Calculated properties

Sb2Se3 (Pnma), sheet, 1 layer / rSCAN / ionisation energy 5.40 eV; vs measured: Sb2Se3 (orthorhombic, Pbnm setting, Pnma): ionisation energy 5.13 eV ((100) face, XPS valence band edge and secondary electron cut-off)
YCN (C2/m), (010) surface, 3.7 Å film / DFT (PBEsol) / ionisation energy 4.33 eV
monoclinic Ge₂SeTe (Cm, no. 8), (010) surface, 8.1 Å thick / r2SCAN meta-GGA / ionisation energy 5.08 eV
monoclinic WSeS (C2/m, no. 12), 2D sheet, 3-layer slab / HSE06@PBE / ionisation energy 5.12 eV